* Sr3Ca3GeS8 in No. 166: DFT-r2SCAN theoretical smallest direct gap 0.922 eV
* indium monoantimonide in No. 63, +3.6% biaxial strain in the (010) plane: DFT-PBEsol density of states within about 0.4 eV of the Fermi level 0.425 states/eV per atom, energy relative to the unstrained cell 17.57 meV/atom, mean in-plane stress, positive in tension 2.111 GPa
* Ba2AuAgAs2 in Amm2: DFT-HSE06 volume 27.7 Å³/atom
* Au5Sn in No. 12: DFT-HSE06 volume 18.4 Å³/atom [measured: Au5Sn (R32): volume 17.88 Å³/atom (diffraction)]
* Lu2Ni2GeSi in No. 187, on the lattice of La2Ni2GeSi: DFT-HSE06 density of states within about 0.2 eV of the Fermi level 0.568 states/eV per atom
* Tl2VF6 in No. 225, +0.8% uniaxial strain along [111]: SCAN+rVV10 theoretical band gap 0.00 eV
* W3MoC4 in No. 25: HISS+SOC theoretical band gap 0.00 eV
* AcLaTl2Se4 in No. 10: DFT-r2SCAN (remark: doubtful) electron effective mass 1.04 m_e
* Ta2Mn2IrRh3 in Fmmm: DFT-r2SCAN (remark: doubtful: it relaxed to a cell whose proportions differ from the given one's by over 8%) formation energy -0.56 eV/atom
* tungstia in No. 113, +1.5% biaxial strain in the (001) plane, other dimensions held: DFT-PBEsol mean distance to the nearest neighbour 1.797 Å, shortest distance from W to its first shell of neighbours 1.789 Å, longest distance from W to its first shell of neighbours 2.103 Å
* vacancy-ordered double perovskite Rb2SeBr6 in Fm-3m: DFT-r2SCAN theoretical smallest direct gap 2.288 eV
* CsNa2Bi in No. 59: DFT-r2SCAN lowest optical phonon at the zone centre (negative if imaginary) 36.16 cm⁻¹
* Li4BaAs2 in No. 166: SevenNet-0+D3(BJ) (machine-learned potential) bulk modulus 39 GPa
* In2Al2AsSb3 in No. 25, on the lattice of In2Ga2AsSb3: DFT-r2SCAN mean distance to the nearest neighbour 2.655 Å, mean distance from the Al site to its 4 nearest neighbours 2.638 Å
* LiTaRuPb in No. 216: DFT-r2SCAN volume 16.2 Å³/atom
* InAl4P4Sb in No. 160: BEEF-vdW electron effective mass 0.38 m_e